Simulation summary

PBE+D3(BJ) predicts that Hg6PBi [P-6m2] has a mass per unit volume of 12.56 g/cc, an average nearest-neighbour interatomic distance of 3.065 Å, a unit cell dimension a of 6.193 Å, a cell length c of 5.746 Å and a mean Bi-site bond distance (CN = 6) of 3.097 Å. PET-OMat-S (machine-learned potential) gives TiSiC2 [P6_3mc] a c44 of 57.07 GPa, a polycrystalline Poisson's ratio ν (Hill average) of 0.307, a longitudinal acoustic velocity (polycrystalline average) of 9.060 km/s, a transverse elastic wave velocity in the polycrystal of 4.784 km/s and a θD^el of 697.5 K. DFT (PBEsol) predicts that Y3Ni13B2 [P6/mmm] (+1.5% biaxial strain parallel to (0001)) has a mean atomic volume of 12.6 A^3/atom. DFT (PBE) gives ordered SrHf0.5Ti0.5O3 [P4/m] (+0.75% biaxial strain parallel to (001)) a mean atomic volume of 13.3 A^3/atom. Measurements on MgSnO3 (phase not stated) find an optical gap of 3.38 eV (film, direct allowed, spray-deposited from 1:1 Mg:Sn solution, annealed at 500 C, Tauc plot). rev-vdW-DF2 predicts that MgSnO3 [R3m] (+2% biaxial strain in the (0001) plane) has a calculated Eg of 0.00 eV. SevenNet-0 (machine-learned potential) predicts that AuCu5Br6 [P3m1] has a ΔHf of -0.27 eV per atom. r2SCAN meta-GGA predicts that La3LuO6 [Cm] has a ΔHf of -3.74 eV per atom. DFT (PBEsol) gives ordered AgTa0.5Nb0.5O3 [R3] (pressure: 6 GPa) a calculated Eg of 1.34 eV. BLYP gives PtCu5Al2 [R-3m] (pressure: 6 GPa) a mean density of states in a window of roughly ±0.2 eV centred on EF of 0.251 states/eV per atom. PET-OMat-S (machine-learned potential) predicts that CaFeSi2O6 hedenbergite (+2% biaxial strain parallel to (100)) has an energy relative to the unstrained structure of 3.653 meV per atom and an average in-plane stress (tensile positive) of 2.435 GPa. PET-MAD-S 1.6 (machine-learned potential) gives TaVCN [Cm] a VRH shear modulus G of 189.3 GPa, an isotropic Young's modulus in the Voigt–Reuss–Hill (VRH) scheme of 460.8 GPa, a polycrystalline Poisson's ratio ν (Hill average) of 0.217, a longitudinal acoustic velocity (polycrystalline average) of 7.027 km/s, a transverse elastic wave velocity in the polycrystal of 4.225 km/s and a θD^el of 643.7 K. Experimentally, Mo2N (phase not stated) has a formation enthalpy of -19.5 kcal/mol (298.15 K, combustion calorimetry). PBE+D3(BJ) predicts that Mo2N [R-3m] has a ΔHf of -0.33 eV per atom. Measurements on unstrained SiO2 (P3221) find a volume of 12.56 Å³/atom (298 K, diffraction). non-SCC DFTB (tight binding) gives α-quartz SiO2 [P3221] (+2% biaxial strain in the (0001) plane) a mean atomic volume of 12.8 A^3/atom. rev-vdW-DF2 predicts that Ge2SbGaTe5 [P3m1] (+2% biaxial strain in the (0001) plane, other dimensions held) has an average nearest-neighbour interatomic distance of 2.954 Å, a shortest bond length from Sb to its first coordination sphere of 3.024 Å and a distance from antimony to the furthest atom in its first coordination sphere of 3.213 Å. DFT (PBE) predicts that a two-dimensional crystal of ordered InTe0.5Se0.25S0.25 (remark: doubtful) has an ionization potential of 5.35 eV. DFT (PBE) predicts that Mg2TbCo9 [P6_3/mmc] has a ΔHf of -0.07 eV per atom. revTPSS predicts that a two-dimensional crystal of ordered Hf0.5Ti0.5SSe has an EA of 5.46 eV. In experiments on unstrained AlP (zincblende, F-43m), the band gap is 2.45 eV (298 K, indirect). RPBE predicts that AlP [F-43m] (at the lattice parameters of AlAs) has a calculated Eg of 1.94 eV. optB88-vdW gives ordered In0.75Ga0.25Te [I422] (uniaxially strained by -1.6% along [001]) (remark: doubtful: the gap is so narrow that the bands may be crossed or inverted) a calculated smallest valence-to-conduction band gap at the same k-point of 0.211 eV. DFT-LDA gives Zr2MoN3 [Immm] a ΔHf of -1.60 eV per atom. PBE+U gives CsMnSnF7 [Cmcm] a unit cell dimension a of 6.672 Å, a b of 11.50 Å and a cell length c of 8.465 Å. r2SCAN meta-GGA predicts that CsCl-type FeAl (pressure: 7.5 GPa) has a magnetic moment per atom of 0.37 Bohr magnetons per atom. DFT (PBE) gives GeSiN2O [Cm] (-1.5% biaxial strain parallel to (001)) a calculated Eg of 3.49 eV. r2SCAN meta-GGA gives ScGa2BN4 [P3m1] a mass per unit volume of 4.816 g/cc, an average nearest-neighbour interatomic distance of 1.817 Å, a unit cell dimension a of 3.141 Å, a cell length c of 10.14 Å and a mean Ga-site bond distance (CN = 4) of 1.940 Å. PBEsol+D3(BJ) predicts that In3GaSe2S2 [R3m] has an orientationally averaged effective hole mass (harmonic average) of 0.260 m_e. When SiC (P63mc) is measured, the volume is 10.34 Å³/atom (diffraction). PBE+D3 gives 2H-SiC [P6_3mc] (input structure: wurtzite (B4)) a mean atomic volume of 10.4 A^3/atom. HSE06 hybrid DFT gives Sr2CeSnO6 [P4/mmm] (pressure: 9 GPa) a calculated smallest valence-to-conduction band gap at the same k-point of 4.731 eV. DFT (PBEsol) gives Na2Te3 [Cmce] an effective mass of electrons of 0.18 m_e. In the lab, TiNiSi (Pnma) shows a = 6.139 Å (powder, Guinier X-ray diffraction, on the paper's own axes). DFT (PBE) predicts that orthorhombic TiNiSi (pressure: 3 GPa) has a unit cell dimension a of 6.124 Å, a b of 3.645 Å, a cell length c of 6.995 Å, a mass per unit volume of 5.728 g/cc, an average nearest-neighbour interatomic distance of 2.389 Å and a shortest bond length from Ti to its first coordination sphere of 2.572 Å. HSE06 hybrid DFT predicts that a sheet of FeGaO2Cl2 (remark: doubtful) has an EA of 5.16 eV. DFT-LDA gives a two-dimensional crystal of W2NbS5Se (remark: doubtful) a vacuum work function of 5.81 eV. PBE+D3(BJ) predicts that SnGe5N8 [R-3m] (remark: doubtful: it includes the strain energy of another functional's geometry) has a ΔHf of 0.05 eV per atom.